Benchmark for La10Ga5Cl4 (I4/mcm)

Volume
- calculated, r²SCAN+rVV10: 27.09 Å³/atom
- expt.: 27.30 Å³/atom (diffraction)